Calculated properties

optB86b-vdW predicts that the (100) surface plane of AcHO$_{2}$ (P2$_{1}$) (slab thickness = 8.5 Å) has a calculated E$_{g}$ (direct) of 3.032 eV. HISS predicts that the (100) surface of Cs2HgSnTe4 (I-42m) (13.5 Å film) has a calculated E$_{g}$ (direct) of 2.033 eV. AM05 gives CaHfO3 (R-3) a calculated E$_{g}$ (direct) of 5.213 eV. HISS gives BiNa$_{2}$Rb (Pmmn) a calculated E$_{g}$ (direct) of 0.482 eV. HSE06 gives the (010) surface plane of NaPSe$_{3}$ (C2/m) (slab thickness = 11.5 Å) a calculated E$_{g}$ (direct) of 2.257 eV. TASK gives the (110) surface plane of AgHS (Ama2) (slab thickness = 10.8 Å) a calculated E$_{g}$ (direct) of 2.601 eV. HSE06 predicts that the (100) surface of Cs2GeCl5Br (I4mm) (14.7 Å film) has a calculated E$_{g}$ (direct) of 3.286 eV. HSE12s predicts that Sn$_{2}$BaTe$_{3}$ (P-1) has a calculated E$_{g}$ (direct) of 1.002 eV and a m$_{h}$* (harmonic average over directions) of 0.155 m_e. Measurements on bulk ZnP2 (P41212) find a smallest direct gap of 2.46 eV (optical spectra). HSE06 gives the (100) surface of ZnP2 (Pna21) (13.8 Å film) a calculated E$_{g}$ (direct) of 2.403 eV. HSE06 predicts that the (110) surface plane of InBN$_{2}$ (I-42d) (slab thickness = 9.5 Å) has a calculated E$_{g}$ (direct) of 2.339 eV. TASK gives ZrAg$_{2}$Cl$_{6}$ (R-3) a calculated E$_{g}$ (direct) of 3.629 eV. vdW-DF-C09 gives the (11-20) surface plane of CuAuBa$_{2}$As$_{2}$ (P-6m2) (slab thickness = 8.8 Å) a calculated E$_{g}$ (direct) of 0.689 eV.